Calculated properties

SrGe2 [P-3m1, no. 164] by vdW-DF3-opt2 → lattice constant a 4.138 Å, c lattice constant 5.096 Å [observed: a = 4.104, c = 5.165 Å (experimental value quoted from Evers et al.)]